{"formula": "AuZr", "sg": "Pmma, no. 51", "xc": "r2SCAN+SOC", "volume [Å³ per atom]": 19.4}
{"formula": "Sn3SiGe4", "sg": "R3m, no. 160", "xc": "r2SCAN+SOC", "volume [Å³ per atom]": 27.0}
{"formula": "titanium aluminum carbide 312 (Ti3AlC2)", "sg": "P63/mmc, no. 194", "xc": "r2SCAN meta-GGA", "volume [Å³ per atom]": 12.7}
{"formula": "Al4NiCuRh6", "sg": "I4/mmm, no. 139", "case": "-2.25% biaxial strain parallel to (100)", "xc": "HSE06 hybrid DFT", "volume [Å³ per atom]": 12.6}
{"formula": "Pd4HfLu3", "sg": "Cm, no. 8", "case": "under uniaxial strain of +0.8% in the [001] direction", "xc": "r2SCAN meta-GGA", "volume [Å³ per atom]": 20.2}
{"formula": "ε-tetramanganese nitride", "xc": "MACE-MPA-0 (machine-learned potential)", "volume [Å³ per atom]": 10.4, "observed": "volume = 11.57 Å³/atom (diffraction)"}
{"formula": "SnCa3Te4", "sg": "Pm-3m, no. 221", "xc": "r2SCAN meta-GGA", "volume [Å³ per atom]": 32.8}
{"formula": "LaAuOS", "sg": "Cmme", "xc": "DFT-LDA", "volume [Å³ per atom]": 18.3}